Calculated properties

At the PBE+U level, Tl6CoO4 (P42/nmc) shows a magnetic moment of 0.27 μB per atom.
According to PBEsol, Ba2CaWS6 (I4/m) ((001)-plane biaxial strain: -2%) has a (001) out-of-plane strain of 1.505 %.
At the RPBE level, WHfO4 (Cmmm) shows a volume of 12.4 Å³ per atom.
According to MACE-MPA-0+D3(BJ) (machine-learned potential), HfZrS4 (P-3m1) (-1.5% uniaxial strain along [1-100]) has a strain energy of 2.249 meV per atom and a σ (uniaxial, tension positive) of -2.195 GPa.
According to PBEsol, LiMgHBr2 (P2/m) has a heat of formation of -1.12 eV atom⁻¹.
At the LAK level, Heusler Co2FeSi shows a largest local spin magnetic moment μ_spin of 3.147 μB. Measurements on it find an ordered moment of 2.6 μB (L2_1 full Heusler, for Fe, 300 K, XMCD at L2).
At the RPBE level, ScVC2 (R-3m) ((10-10)-plane biaxial strain: -1.2%) shows a theoretical bandgap of 0.00 eV.
At the MACE-MPA-0 (machine-learned potential) level, MnCoPd3Ni3 (P-4m2) (remark: not the ground state) shows a lowest optical phonon frequency at Γ (imaginary shown as negative) of 106.1 1/cm.
According to r2SCAN+D3(BJ), B2 LiMg (Pm-3m) has an elastic stiffness coefficient c44 of 31.67 GPa, a Voigt-Reuss-Hill Poisson ratio ν_VRH of 0.223, a speed of sound (longitudinal, polycrystalline) of 6.324 km s⁻¹, a transverse elastic wave velocity in the polycrystal of 3.774 km s⁻¹ and a θ_D from elastic constants of 461.4 K.
At the r2SCAN level, PtCoAl2 (Fm-3m) shows a density of electronic states g(E) within roughly 0.2 eV on either side of the Fermi level of 0.197 states/eV per atom, an average v_F of 9.784 10⁵ m/s, a degree of spin polarisation around E_F of 37.42 % and a largest local spin magnetic moment μ_spin of 1.303 μB.
According to r2SCAN, TaNbO5 (Pmn21) (+1.5% uniaxial strain along [001]) has a strain energy of 2.117 meV per atom and a σ (uniaxial, tension positive) of 3.426 GPa.
At the LDA level, Ga7P6As (Imm2) (uniaxially strained by +2% along [100]) shows a theoretical bandgap of 1.15 eV.
According to PBEsol, an ultrathin sheet of B2PN has an ionization potential of 4.87 eV.
According to LDA, MnS (Cmc21) (+0.75% uniaxial strain along [100]) (remark: doubtful) has an average electron effective mass of 1.28 m0.
According to PBE, NbP (P-6m2) ((0001)-plane biaxial strain: -0.75%) has a density of electronic states g(E) within roughly 0.2 eV on either side of the Fermi level of 0.246 states/eV per atom, an average v_F of 3.016 10⁵ m/s, a strain energy of 1.579 meV per atom and a ⟨σ_∥⟩ (tension positive) of -2.029 GPa.
According to GFN1-xTB (tight binding), WSSe (Cm) (uniaxially strained by +3% along [010]) has a volume of 18.2 Å³ per atom.
According to PBEsol, HfZrWC (P-6m2) (-1% uniaxial strain along [0001]) has a density of electronic states g(E) within roughly 0.2 eV on either side of the Fermi level of 0.875 states/eV per atom, a strain energy of 1.257 meV per atom and a σ (uniaxial, tension positive) of -2.316 GPa.
According to PBEsol, ScAg3C (Pm-3m) has a heat of formation of 0.56 eV atom⁻¹.
According to MACE-MPA-0 (machine-learned potential), RuFeTe4 (P2/m) (uniaxial [010] strain of +2%, laterally clamped) has a lowest optical phonon frequency at Γ (imaginary shown as negative) of 90.08 1/cm.
At the PBE level, an ultrathin sheet of TaS2 (biaxially strained in plane by -0.8%) shows a density of electronic states g(E) within roughly 0.2 eV on either side of the Fermi level of 0.744 states/eV per atom, a strain energy of 2.083 meV per atom and an average in-plane stress (tensile positive) of -1.295 N/m.
At the PBEsol level, Y2ScAlN4 (R3m) shows a volume of 12.0 Å³ per atom.
According to GLLB-SC, Ga3PAs2 (P3m1) has a theoretical minimum vertical band gap of 1.375 eV.
At the PBE0+D3(BJ)-ATM level, Mg3ZnO4 (P4/mmm) (pressurized to 10 GPa) shows a theoretical minimum vertical band gap of 6.584 eV.
According to PBE, Dy4NiGa12 (Im-3m) has an a of 8.589 Å.